Relaxed structures from a DFT study of interstitial Fe in LaAlO3 (R-3c)

They can include metastable forms and reference structures, such as a clean host or a free molecule. Learned potentials proposed many of the starting structures, and made any amorphous part.

A periodic cell (Al16FeLa16O48, charge +2, atomic moments summing to 1.9 μB), relaxed in r2SCAN with forces of up to 0.23 eV/Å left:
81
Lattice="-5.3688 3.0997 8.7405 -5.3688 -3.0997 -8.7405 0 -6.1993 8.7405" pbc="T T T"
La -5.358 -3.12 -5.468
Al -8.033 -1.578 -4.376
O -5.299 -4.602 -3.34
O -4.079 -2.187 -3.282
O -6.78 -2.35 -3.172
Al -5.381 -3.124 -2.223
La -2.298 -1.32 -1.402
O -3.922 -3.827 -1.156
La -5.36 -6.207 -1.091
O -6.619 -4.023 -1.052
La -8.065 -1.567 -1.089
O -5.395 -1.625 -0.991
Fe -4.021 -2.336 -0.003
O -5.319 -7.702 1.01
O -8.095 -3.072 1.046
O -2.646 -3.047 0.985
O -1.419 -0.653 1.043
O -4.126 -5.312 1.088
O -4.118 -0.845 1.148
O -6.797 -0.673 1.089
O -6.848 -5.494 1.219
O -9.484 -0.798 1.185
La -5.741 -3.351 1.392
Al -5.364 -6.267 2.202
Al -8.102 -1.529 2.203
Al -2.658 -1.547 2.216
O -3.937 -6.948 3.191
O -1.26 -2.325 3.165
O -6.612 -7.151 3.298
La -8.15 -4.693 3.341
La -2.677 -4.663 3.273
O -3.959 -2.486 3.275
O -9.338 -2.449 3.302
O -6.697 -2.293 3.288
O -8.127 -0.052 3.338
O -2.739 -0.071 3.332
La -5.378 -0.018 3.287
O -5.461 -4.736 3.384
Al -5.361 -3.111 4.427
Al -0.006 -3.097 4.369
O -2.578 -6.135 5.347
O -8.01 -6.151 5.376
O -1.429 -3.718 5.435
La -8.025 -1.555 5.445
O -5.283 -1.521 5.395
O -6.71 0.721 5.443
O -4.071 0.877 5.432
La -5.365 -6.211 5.462
O -9.472 -3.91 5.549
O -4.103 -3.924 5.54
O -6.785 -3.754 5.483
La -2.687 -1.55 5.461
Al -2.676 -4.604 6.531
Al -5.307 -0.043 6.53
Al -8.033 -4.656 6.57
O -6.608 -5.434 7.549
O -1.192 -5.377 7.512
O -3.925 -0.773 7.548
O -3.913 -5.562 7.644
La -5.359 -3.109 7.635
O -6.611 -0.897 7.646
O -9.27 -5.551 7.678
O -8.1 -3.156 7.721
O -2.721 -3.17 7.724
O -5.31 1.5 7.685
Al -5.387 -6.157 8.737
Al -8.022 -1.614 8.737
Al -2.727 -1.59 8.718
Al -10.682 -6.181 8.754
O -5.308 -4.614 9.75
La -8.047 -4.662 9.836
La -2.679 -4.668 9.824
O -4.138 -2.22 9.797
La -5.34 -0.007 9.823
O -6.799 -2.336 9.925
Al -5.374 -3.117 10.903
O -3.936 -3.861 11.926
O -6.624 -4.019 11.989
O -5.401 -1.623 12.097
Al -8.048 -4.659 13.046
La -5.26 -3.081 14.132

A periodic cell (Al16FeLa16O48, charge +2, atomic moments summing to 3.9 μB), relaxed in r2SCAN with forces of up to 0.20 eV/Å left:
81
Lattice="-5.3688 3.0997 8.7405 -5.3688 -3.0997 -8.7405 0 -6.1993 8.7405" pbc="T T T"
La -5.371 -3.11 -5.456
O -5.306 -4.592 -3.342
O -4.089 -2.169 -3.283
O -6.794 -2.362 -3.186
Al -5.397 -3.117 -2.228
La -2.261 -1.285 -1.435
O -3.933 -3.837 -1.181
La -5.367 -6.194 -1.091
La -8.057 -1.554 -1.097
O -6.627 -4.023 -1.046
O -5.461 -1.599 -1.028
Fe -4.026 -2.325 -0.003
O -5.316 -7.684 1.01
O -8.086 -3.059 1.045
O -2.593 -3.053 1.026
O -1.428 -0.63 1.042
O -4.148 -5.272 1.091
O -6.81 -0.66 1.094
O -6.873 -5.5 1.224
O -9.495 -0.788 1.19
O -4.121 -0.815 1.178
La -5.796 -3.37 1.433
Al -5.374 -6.26 2.207
Al -8.114 -1.513 2.207
Al -2.657 -1.536 2.225
O -3.941 -6.933 3.187
O -1.26 -2.29 3.183
O -6.616 -7.152 3.299
La -2.693 -4.645 3.265
O -3.966 -2.483 3.28
O -9.341 -2.45 3.299
O -6.701 -2.274 3.287
O -2.748 -0.061 3.339
O -8.14 -0.041 3.342
La -5.377 -0.001 3.289
La -8.155 -4.688 3.353
O -5.484 -4.728 3.393
Al -5.367 -3.104 4.436
Al -0.017 -3.078 4.371
Al -2.668 1.525 4.367
O -2.57 -6.124 5.344
O -7.996 -6.148 5.388
O -1.439 -3.699 5.438
La -8.047 -1.551 5.449
O -5.284 -1.513 5.396
O -4.081 0.897 5.439
La -5.361 -6.208 5.472
O -9.481 -3.915 5.541
O -6.796 -3.733 5.49
La -2.683 -1.543 5.452
O -6.722 0.722 5.451
O -4.114 -3.92 5.551
Al -2.68 -4.591 6.531
Al -5.309 -0.04 6.531
Al -8.037 -4.642 6.578
O -1.181 -5.353 7.513
O -3.928 -0.765 7.548
O -3.906 -5.58 7.647
O -6.611 -5.399 7.562
La -5.372 -3.107 7.649
O -6.613 -0.893 7.644
O -9.27 -5.553 7.676
O -2.738 -3.168 7.728
O -8.117 -3.145 7.725
O -5.337 1.507 7.692
Al -5.398 -6.155 8.74
Al -8.026 -1.598 8.738
Al -2.742 -1.59 8.717
Al -10.681 -6.162 8.761
La -2.689 -4.657 9.829
La -8.052 -4.645 9.83
O -5.306 -4.607 9.753
O -4.153 -2.199 9.802
La -5.364 0.001 9.834
O -6.811 -2.353 9.916
Al -5.386 -3.11 10.9
O -3.942 -3.838 11.937
O -6.627 -4.019 11.988
O -5.427 -1.605 12.09
Al -8.056 -4.648 13.042
La -5.267 -3.063 14.123

A periodic cell (Al16FeLa16O48, charge +4, atomic moments summing to 3.8 μB), relaxed in r2SCAN with forces of up to 0.12 eV/Å left:
81
Lattice="-5.3688 3.0997 8.7405 -5.3688 -3.0997 -8.7405 0 -6.1993 8.7405" pbc="T T T"
La -5.357 -3.104 -5.476
O -5.352 -4.642 -3.279
O -4.11 -2.238 -3.341
O -6.812 -2.366 -3.177
Al -5.415 -3.122 -2.256
La -2.266 -1.287 -1.433
La -5.384 -6.218 -1.108
O -3.934 -3.742 -1.132
La -8.089 -1.551 -1.103
O -6.616 -3.952 -0.995
O -5.32 -1.603 -1.036
Fe -4.034 -2.329 -0.013
O -4.165 -5.337 1.022
O -2.747 -3.053 1.011
O -6.81 -0.742 1.016
O -1.453 -0.705 0.972
O -5.383 -7.731 1.052
O -8.15 -3.111 1.102
O -4.135 -0.917 1.108
O -6.877 -5.5 1.223
O -9.509 -0.815 1.176
La -5.803 -3.372 1.412
Al -5.378 -6.267 2.197
Al -8.114 -1.518 2.19
Al -2.655 -1.536 2.233
O -3.936 -6.932 3.169
O -1.257 -2.292 3.153
O -6.609 -7.095 3.346
La -2.691 -4.663 3.284
O -3.959 -2.421 3.317
O -6.704 -2.282 3.281
O -8.079 -0.009 3.276
La -5.395 0.002 3.289
O -2.719 -0.016 3.256
La -8.167 -4.692 3.355
O -5.428 -4.709 3.353
O -9.339 -2.376 3.354
Al -5.369 -3.103 4.426
Al -0.025 -3.09 4.361
Al -2.676 1.531 4.356
O -8.063 -6.186 5.427
La -5.381 -6.194 5.433
O -2.642 -6.148 5.366
O -6.818 -3.8 5.426
O -1.461 -3.763 5.37
La -8.042 -1.561 5.428
O -5.357 -1.548 5.443
O -6.734 0.724 5.438
O -4.1 0.82 5.364
O -9.5 -3.933 5.532
O -4.133 -3.925 5.549
La -2.713 -1.554 5.453
Al -2.691 -4.589 6.523
Al -5.323 -0.039 6.528
Al -8.054 -4.652 6.564
O -6.605 -5.404 7.54
O -1.192 -5.358 7.495
O -3.929 -0.742 7.542
O -8.092 -3.094 7.649
La -5.377 -3.092 7.624
O -5.287 1.554 7.617
O -9.268 -5.484 7.731
O -3.904 -5.52 7.696
O -2.685 -3.124 7.665
O -6.626 -0.817 7.702
Al -5.415 -6.141 8.726
Al -8.023 -1.616 8.731
Al -2.748 -1.587 8.709
Al -10.689 -6.169 8.751
O -4.17 -2.274 9.726
La -8.06 -4.667 9.836
O -5.347 -4.664 9.81
La -2.686 -4.637 9.825
La -5.345 -0.006 9.821
O -6.832 -2.353 9.918
Al -5.384 -3.106 10.894
O -3.938 -3.824 11.927
O -6.62 -3.956 12.033
O -5.376 -1.57 12.03
Al -8.068 -4.653 13.034
La -5.271 -3.062 14.104

A periodic cell (Al16FeLa16O48), relaxed in r2SCAN with forces of up to 0.21 eV/Å left:
81
Lattice="-5.3688 3.0997 8.7405 -5.3688 -3.0997 -8.7405 0 -6.1993 8.7405" pbc="T T T"
La -5.377 -3.108 -5.459
O -5.306 -4.588 -3.355
O -4.101 -2.186 -3.297
O -6.798 -2.365 -3.205
Al -5.381 -3.102 -2.199
La -2.422 -1.392 -1.308
O -3.951 -3.897 -1.197
La -5.366 -6.186 -1.081
O -6.645 -4.024 -1.084
La -8.047 -1.56 -1.089
O -5.508 -1.556 -1.085
Fe -4.028 -2.326 -0.002
O -5.309 -7.688 1.009
O -8.076 -3.046 1.025
O -4.113 -5.316 1.1
O -2.548 -3.096 1.082
O -6.805 -0.643 1.097
O -1.411 -0.629 1.079
O -6.845 -5.493 1.198
O -9.487 -0.787 1.187
O -4.104 -0.757 1.193
La -5.636 -3.261 1.302
Al -5.374 -6.237 2.198
Al -2.674 -1.551 2.195
Al -8.093 -1.527 2.199
O -3.945 -6.942 3.194
O -1.256 -2.287 3.201
O -6.621 -7.142 3.288
La -8.095 -4.666 3.304
La -2.693 -4.641 3.261
O -9.332 -2.465 3.292
O -3.954 -2.469 3.294
O -6.688 -2.263 3.283
O -8.144 -0.045 3.342
La -5.374 -0.015 3.28
O -5.461 -4.726 3.388
O -2.748 -0.064 3.352
Al -5.369 -3.102 4.411
Al -0.01 -3.089 4.374
Al -2.677 1.536 4.364
O -2.593 -6.126 5.35
O -7.993 -6.138 5.376
O -5.279 -1.508 5.396
O -4.09 0.911 5.448
La -5.356 -6.212 5.479
O -9.484 -3.911 5.547
O -4.111 -3.91 5.544
O -6.795 -3.729 5.483
O -1.433 -3.707 5.452
La -8.048 -1.537 5.46
La -2.678 -1.545 5.455
O -6.734 0.71 5.455
Al -2.681 -4.615 6.539
Al -5.33 -0.026 6.539
Al -8.045 -4.643 6.568
O -1.209 -5.359 7.54
O -3.935 -0.765 7.55
O -3.94 -5.534 7.64
O -6.627 -5.383 7.567
La -5.37 -3.108 7.649
O -6.619 -0.908 7.641
O -9.286 -5.563 7.661
O -8.112 -3.156 7.73
O -2.745 -3.163 7.729
O -5.347 1.495 7.712
Al -5.379 -6.183 8.731
Al -8.044 -1.569 8.746
Al -2.72 -1.574 8.727
Al -10.702 -6.178 8.752
O -5.31 -4.597 9.748
La -2.684 -4.665 9.822
La -8.056 -4.643 9.828
O -4.136 -2.191 9.817
La -5.376 0.006 9.829
O -6.795 -2.369 9.91
Al -5.377 -3.108 10.911
O -3.94 -3.842 11.932
O -6.629 -4.026 11.992
O -5.43 -1.613 12.102
Al -8.054 -4.65 13.067
La -5.331 -3.086 14.168

A periodic cell (Al16FeLa16O48, atomic moments summing to 2 μB), relaxed in r2SCAN with forces of up to 0.11 eV/Å left:
81
Lattice="-5.3688 3.0997 8.7405 -5.3688 -3.0997 -8.7405 0 -6.1993 8.7405" pbc="T T T"
La -5.375 -3.106 -5.456
O -5.321 -4.589 -3.368
O -4.101 -2.187 -3.297
O -6.801 -2.367 -3.207
Al -5.39 -3.111 -2.216
La -2.403 -1.385 -1.318
O -3.95 -3.948 -1.235
La -5.361 -6.184 -1.086
O -6.646 -4.023 -1.084
La -8.047 -1.558 -1.095
O -5.529 -1.547 -1.1
Fe -4.027 -2.326 -0.002
O -5.313 -7.687 1.008
O -8.072 -3.045 1.024
O -4.115 -5.311 1.096
O -2.525 -3.105 1.097
O -6.806 -0.643 1.095
O -1.409 -0.63 1.081
O -6.846 -5.49 1.2
O -9.487 -0.785 1.189
O -4.104 -0.706 1.231
La -5.65 -3.268 1.313
Al -5.372 -6.237 2.198
Al -8.094 -1.525 2.199
Al -2.665 -1.542 2.213
O -3.944 -6.942 3.192
O -1.253 -2.285 3.203
O -6.621 -7.137 3.288
La -8.102 -4.668 3.311
La -2.694 -4.638 3.253
O -9.332 -2.465 3.29
O -3.954 -2.466 3.295
O -6.688 -2.268 3.278
O -8.141 -0.045 3.341
La -5.373 -0.012 3.282
O -5.459 -4.723 3.386
O -2.733 -0.064 3.365
Al -5.369 -3.102 4.414
Al -0.011 -3.088 4.372
Al -2.674 1.535 4.366
O -7.994 -6.139 5.376
O -2.596 -6.128 5.351
O -1.434 -3.714 5.449
O -5.282 -1.508 5.396
O -4.091 0.911 5.448
La -5.36 -6.214 5.483
O -9.483 -3.907 5.547
O -4.11 -3.91 5.546
O -6.796 -3.732 5.479
La -8.05 -1.541 5.456
La -2.679 -1.546 5.454
O -6.734 0.715 5.459
Al -2.682 -4.614 6.54
Al -5.329 -0.028 6.539
Al -8.044 -4.645 6.57
O -1.208 -5.361 7.538
O -3.936 -0.768 7.549
O -3.938 -5.541 7.642
O -6.626 -5.38 7.566
O -6.618 -0.91 7.643
O -9.287 -5.563 7.661
O -8.101 -3.168 7.737
O -2.741 -3.165 7.73
La -5.372 -3.109 7.651
O -5.35 1.493 7.713
Al -5.388 -6.167 8.736
Al -8.035 -1.585 8.742
Al -2.723 -1.575 8.726
Al -10.7 -6.176 8.752
O -5.321 -4.584 9.741
La -2.693 -4.668 9.824
La -8.05 -4.642 9.829
O -4.135 -2.189 9.818
La -5.375 0.006 9.832
O -6.796 -2.371 9.912
Al -5.379 -3.107 10.909
O -3.941 -3.845 11.931
O -6.627 -4.02 11.999
O -5.43 -1.614 12.102
Al -8.055 -4.651 13.064
La -5.322 -3.084 14.167

A periodic cell (Al16FeLa16O48, charge +1, atomic moments summing to 1 μB), relaxed in r2SCAN with forces of up to 0.17 eV/Å left:
81
Lattice="-5.3688 3.0997 8.7405 -5.3688 -3.0997 -8.7405 0 -6.1993 8.7405" pbc="T T T"
La -5.359 -3.115 -5.464
O -5.3 -4.602 -3.348
O -4.095 -2.189 -3.302
O -6.791 -2.365 -3.187
Al -5.382 -3.121 -2.219
La -2.361 -1.38 -1.348
O -3.917 -3.846 -1.192
La -5.358 -6.205 -1.093
O -6.624 -4.033 -1.066
La -8.053 -1.566 -1.091
O -5.451 -1.608 -1.033
Fe -4.021 -2.335 -0.004
O -5.317 -7.695 1.006
O -8.094 -3.061 1.032
O -2.593 -3.065 1.026
O -4.123 -5.31 1.081
O -6.803 -0.663 1.087
O -1.416 -0.638 1.059
O -6.843 -5.488 1.211
O -9.49 -0.796 1.193
O -4.123 -0.826 1.185
La -5.681 -3.293 1.344
Al -5.367 -6.25 2.198
Al -2.657 -1.552 2.211
Al -8.096 -1.53 2.2
O -3.931 -6.948 3.18
O -1.248 -2.307 3.179
O -6.609 -7.148 3.299
La -8.11 -4.686 3.324
La -2.684 -4.657 3.267
O -9.327 -2.463 3.295
O -3.944 -2.481 3.295
O -6.684 -2.275 3.281
O -8.128 -0.05 3.338
O -2.737 -0.071 3.339
La -5.372 -0.015 3.288
O -5.449 -4.73 3.381
Al -5.361 -3.114 4.418
Al -0.002 -3.098 4.369
Al -2.668 1.525 4.363
O -8.002 -6.152 5.378
O -2.588 -6.143 5.353
O -1.429 -3.724 5.435
La -8.039 -1.559 5.445
O -5.279 -1.523 5.395
O -4.08 0.886 5.436
La -5.35 -6.212 5.467
O -9.479 -3.922 5.547
O -6.789 -3.747 5.477
La -2.675 -1.56 5.456
O -6.725 0.703 5.453
O -4.109 -3.922 5.554
Al -2.672 -4.622 6.534
Al -5.312 -0.043 6.533
Al -8.036 -4.654 6.567
O -1.196 -5.384 7.521
O -3.918 -0.778 7.54
O -6.609 -5.412 7.554
La -5.358 -3.111 7.644
O -6.606 -0.908 7.644
O -9.269 -5.562 7.673
O -3.917 -5.559 7.653
O -8.1 -3.154 7.72
O -2.724 -3.177 7.727
O -5.318 1.49 7.699
Al -5.384 -6.176 8.734
Al -8.024 -1.596 8.739
Al -2.719 -1.59 8.723
Al -10.688 -6.182 8.751
La -8.055 -4.656 9.829
La -2.678 -4.666 9.824
O -5.308 -4.617 9.752
O -4.139 -2.209 9.8
La -5.361 -0.005 9.821
O -6.799 -2.361 9.919
Al -5.372 -3.118 10.907
O -3.929 -3.852 11.924
O -6.619 -4.027 11.994
O -5.404 -1.621 12.096
Al -8.049 -4.657 13.055
La -5.296 -3.087 14.146

A periodic cell (Al16FeLa16O48, charge +1, atomic moments summing to 2.9 μB), relaxed in r2SCAN with forces of up to 0.14 eV/Å left:
81
Lattice="-5.3688 3.0997 8.7405 -5.3688 -3.0997 -8.7405 0 -6.1993 8.7405" pbc="T T T"
La -5.365 -3.117 -5.471
Al -8.029 -1.582 -4.373
O -5.365 -4.576 -3.399
O -4.076 -2.198 -3.283
O -6.777 -2.319 -3.157
Al -5.375 -3.136 -2.219
La -2.32 -1.336 -1.385
O -3.942 -3.987 -1.254
La -5.352 -6.2 -1.092
O -6.634 -4.027 -1.064
La -8.04 -1.563 -1.091
O -5.438 -1.614 -1.017
Fe -4.02 -2.335 -0.003
O -5.323 -7.691 1
O -8.089 -3.061 1.029
O -2.604 -3.059 1.011
O -4.123 -5.31 1.091
O -6.791 -0.669 1.097
O -1.405 -0.644 1.058
O -6.845 -5.482 1.219
O -9.478 -0.789 1.187
O -4.098 -0.684 1.248
La -5.722 -3.334 1.382
Al -5.366 -6.263 2.202
Al -8.098 -1.529 2.202
Al -2.664 -1.536 2.212
O -1.261 -2.353 3.15
O -3.938 -6.961 3.186
O -6.613 -7.142 3.3
La -8.126 -4.691 3.329
La -2.679 -4.648 3.264
O -9.339 -2.461 3.286
O -3.963 -2.474 3.277
O -6.699 -2.301 3.281
O -8.115 -0.059 3.348
La -5.364 -0.018 3.286
O -5.444 -4.735 3.385
O -2.674 -0.096 3.391
Al -5.363 -3.112 4.423
Al -0.011 -3.091 4.365
O -2.593 -6.137 5.348
O -8.036 -6.136 5.352
O -1.426 -3.728 5.434
La -8.046 -1.559 5.448
O -5.293 -1.514 5.384
O -4.071 0.887 5.444
La -5.355 -6.224 5.469
O -4.102 -3.909 5.548
O -6.782 -3.756 5.483
La -2.671 -1.556 5.463
O -6.71 0.729 5.452
O -9.47 -3.874 5.567
Al -2.674 -4.608 6.53
Al -5.311 -0.044 6.531
Al -8.032 -4.658 6.571
O -6.611 -5.462 7.527
O -1.193 -5.388 7.512
O -3.931 -0.785 7.545
O -3.917 -5.558 7.642
La -5.368 -3.11 7.635
O -6.619 -0.902 7.634
O -9.274 -5.568 7.662
O -2.718 -3.181 7.733
O -5.321 1.489 7.701
O -8.043 -3.204 7.767
Al -5.376 -6.164 8.747
Al -8.031 -1.608 8.726
Al -2.728 -1.594 8.718
Al -10.681 -6.177 8.755
O -5.365 -4.568 9.706
La -8.046 -4.658 9.837
La -2.684 -4.671 9.824
O -4.134 -2.206 9.81
La -5.374 -0.012 9.821
O -6.798 -2.312 9.946
Al -5.377 -3.114 10.903
O -3.937 -3.9 11.904
O -6.625 -4.02 11.988
O -5.37 -1.636 12.121
Al -8.047 -4.659 13.05
La -5.28 -3.081 14.141

A periodic cell (Al16FeLa16O48, charge +3, atomic moments summing to 2.9 μB), relaxed in r2SCAN with forces of up to 0.30 eV/Å left:
81
Lattice="-5.3688 3.0997 8.7405 -5.3688 -3.0997 -8.7405 0 -6.1993 8.7405" pbc="T T T"
La -5.348 -3.114 -5.472
O -5.287 -4.608 -3.326
O -4.079 -2.199 -3.281
O -6.782 -2.352 -3.176
Al -5.404 -3.131 -2.248
La -2.259 -1.288 -1.435
La -5.371 -6.231 -1.104
O -3.935 -3.757 -1.11
La -8.076 -1.558 -1.1
O -6.617 -4.016 -1.048
O -5.367 -1.644 -0.983
Fe -4.021 -2.336 -0.003
O -5.321 -7.701 1.014
O -8.101 -3.077 1.049
O -2.675 -3.029 0.976
O -1.423 -0.656 1.04
O -4.129 -5.301 1.081
O -4.105 -0.915 1.104
O -6.779 -0.688 1.086
O -6.855 -5.503 1.218
O -9.475 -0.796 1.18
La -5.78 -3.384 1.427
Al -5.362 -6.274 2.204
Al -8.1 -1.525 2.202
Al -2.636 -1.542 2.24
O -3.939 -6.953 3.19
O -1.257 -2.321 3.167
O -6.611 -7.155 3.301
La -2.677 -4.667 3.287
O -3.96 -2.474 3.274
O -9.34 -2.443 3.296
O -6.701 -2.289 3.295
O -2.752 -0.064 3.317
O -8.114 -0.048 3.332
La -5.378 0.004 3.306
La -8.158 -4.705 3.36
O -5.461 -4.739 3.387
Al -5.359 -3.112 4.431
Al -0.005 -3.094 4.37
Al -2.666 1.521 4.363
O -2.577 -6.133 5.346
O -8.003 -6.16 5.39
La -5.358 -6.206 5.445
O -1.429 -3.717 5.432
La -8.029 -1.577 5.429
O -5.293 -1.525 5.401
O -6.707 0.718 5.438
O -4.068 0.869 5.436
O -9.468 -3.919 5.535
O -4.101 -3.918 5.544
O -6.779 -3.759 5.487
La -2.69 -1.561 5.463
Al -2.677 -4.598 6.529
Al -5.308 -0.048 6.531
Al -8.035 -4.653 6.57
O -1.184 -5.368 7.514
O -6.61 -5.434 7.554
La -5.356 -3.105 7.637
O -6.631 -0.882 7.647
O -3.933 -0.777 7.552
O -3.911 -5.57 7.652
O -9.268 -5.547 7.68
O -2.72 -3.17 7.718
O -8.112 -3.135 7.705
O -5.308 1.506 7.683
Al -5.396 -6.144 8.729
Al -8.011 -1.629 8.744
Al -2.733 -1.597 8.712
Al -10.676 -6.175 8.762
La -8.057 -4.664 9.836
O -5.296 -4.637 9.769
La -2.667 -4.639 9.834
O -4.141 -2.225 9.793
La -5.336 -0.013 9.83
O -6.797 -2.339 9.92
Al -5.373 -3.118 10.904
O -3.939 -3.853 11.937
O -6.629 -4.015 11.985
O -5.402 -1.611 12.084
Al -8.05 -4.659 13.042
La -5.248 -3.067 14.112

A periodic cell (Al16FeLa16O48, charge -2), relaxed in r2SCAN with forces of up to 0.17 eV/Å left:
81
Lattice="-5.3688 3.0997 8.7405 -5.3688 -3.0997 -8.7405 0 -6.1993 8.7405" pbc="T T T"
La -5.363 -3.132 -5.456
Al -5.369 -6.171 -4.397
O -5.298 -4.599 -3.365
O -6.754 -2.36 -3.304
O -4.088 -2.221 -3.293
Al -5.405 -3.087 -2.216
O -6.744 -3.938 -1.174
La -2.657 -1.249 -1.204
La -5.433 -6.188 -1.127
O -4.263 -4.062 -1.127
La -8.05 -1.575 -1.078
O -5.485 -1.538 -1.101
Fe -2.643 -3.165 -0.56
Al -8.057 -4.611 -0.007
La -5.217 -3.081 1.001
O -5.238 -7.774 1.089
O -6.762 -5.536 1.062
O -7.885 -3.096 1.087
O -9.403 -0.856 1.074
O -4.056 -0.803 1.106
O -6.737 -0.686 1.124
O -1.357 -0.665 1.131
O -4.105 -5.434 1.183
O -2.597 -3.2 1.398
Al -5.389 -6.229 2.203
Al -8.049 -1.595 2.201
Al -2.688 -1.517 2.211
O -6.663 -7.076 3.248
O -9.375 -2.437 3.224
O -3.988 -6.903 3.306
O -5.497 -4.657 3.304
La -8.048 -4.561 3.252
La -2.701 -4.623 3.335
O -4.013 -2.344 3.298
O -6.686 -2.233 3.312
O -1.314 -2.166 3.332
O -8.179 -0.01 3.273
La -5.373 -0.04 3.287
O -2.804 0.046 3.271
Al -8.044 -7.712 4.354
Al -5.385 -3.059 4.369
O -7.903 -6.157 5.426
O -2.561 -6.109 5.395
O -9.451 -3.955 5.45
O -4.064 -3.92 5.429
O -5.187 -1.491 5.411
La -2.681 -1.501 5.449
O -6.697 0.721 5.404
O -4.047 0.926 5.446
La -5.379 -6.195 5.452
O -6.735 -3.749 5.523
O -1.388 -3.725 5.477
La -8.054 -1.444 5.636
Al -2.688 -4.562 6.527
Al -5.319 0.033 6.526
Al -8.051 -4.671 6.551
O -9.351 -5.549 7.608
O -4.04 -5.382 7.602
O -1.299 -5.272 7.648
La -5.324 -3.123 7.634
O -2.797 -3.063 7.636
O -6.428 -1.022 7.585
O -3.914 -0.622 7.614
O -5.395 1.583 7.614
O -6.676 -5.365 7.677
O -8.196 -3.236 7.694
Al -10.718 -6.199 8.733
Al -5.362 -6.189 8.746
Al -8.101 -2.006 8.919
La -5.516 0.006 9.733
La -2.687 -4.641 9.846
O -4.094 -2.203 9.822
La -8.057 -4.814 9.889
O -5.217 -4.658 9.852
O -6.752 -2.552 9.865
Al -5.359 -3.11 10.94
O -6.649 -4.003 12.01
O -3.954 -3.718 12.022
O -5.536 -1.55 12.025
Al -8.045 -4.649 13.101
La -5.35 -3.09 14.187

A periodic cell (Al16FeLa16O48, charge -1, atomic moments summing to 0.9 μB), relaxed in r2SCAN with forces of up to 0.17 eV/Å left:
81
Lattice="-5.3688 3.0997 8.7405 -5.3688 -3.0997 -8.7405 0 -6.1993 8.7405" pbc="T T T"
La -5.369 -3.125 -5.446
Al -5.362 -6.171 -4.395
Al -2.694 -1.552 -4.375
O -6.656 -2.341 -3.434
O -5.216 -4.625 -3.327
O -4.019 -2.253 -3.228
Al -5.419 -3.066 -2.223
O -6.871 -3.857 -1.283
La -2.673 -1.218 -1.209
La -5.407 -6.202 -1.128
La -8.06 -1.568 -1.098
O -5.54 -1.502 -1.125
O -4.425 -3.993 -0.997
Fe -2.789 -3.181 -0.611
Al -8.041 -4.613 -0.014
O -6.617 -5.469 0.941
O -9.315 -0.832 0.977
O -3.982 -0.798 1.018
O -5.227 -7.791 1.119
O -7.854 -3.105 1.107
La -5.32 -3.066 1.072
O -6.647 -0.736 1.219
O -1.28 -0.732 1.175
O -3.952 -5.5 1.27
O -2.479 -3.206 1.353
Al -5.375 -6.219 2.191
Al -8.056 -1.588 2.202
Al -2.681 -1.526 2.19
O -9.477 -2.394 3.122
O -6.794 -6.975 3.152
O -4.109 -2.32 3.18
O -2.825 0.056 3.24
La -8.055 -4.596 3.267
O -5.506 -4.633 3.269
La -2.683 -4.635 3.328
O -8.21 -0.014 3.273
La -5.354 -0.011 3.282
O -4.109 -6.937 3.408
O -6.795 -2.275 3.42
O -1.405 -2.189 3.432
Al -8.05 -7.719 4.356
Al -5.375 -3.071 4.367
O -9.332 -3.935 5.334
O -3.962 -3.873 5.343
O -2.536 -6.11 5.401
O -5.185 -1.512 5.425
La -2.688 -1.501 5.442
O -6.653 0.732 5.359
O -7.882 -6.19 5.473
La -5.377 -6.198 5.452
O -1.281 -3.783 5.546
O -3.96 0.849 5.536
O -6.627 -3.823 5.594
La -8.023 -1.476 5.556
Al -2.68 -4.553 6.523
Al -5.331 0.023 6.544
Al -8.044 -4.667 6.558
O -9.455 -5.478 7.532
O -4.113 -5.361 7.526
La -5.31 -3.111 7.634
O -2.815 -3.049 7.621
O -6.519 -0.997 7.555
O -5.443 1.588 7.609
O -1.379 -5.274 7.736
O -8.228 -3.186 7.65
O -6.777 -5.368 7.801
O -4.031 -0.663 7.751
Al -10.724 -6.196 8.733
Al -5.367 -6.189 8.752
Al -8.02 -2.004 8.924
La -2.683 -4.634 9.838
O -6.606 -2.535 9.757
La -5.449 0.006 9.76
La -8.051 -4.81 9.896
O -5.171 -4.68 9.881
O -3.949 -2.272 9.936
Al -5.35 -3.124 10.95
O -6.765 -3.963 11.929
O -5.552 -1.543 12.002
O -4.077 -3.772 12.152
La -5.351 -3.08 14.195
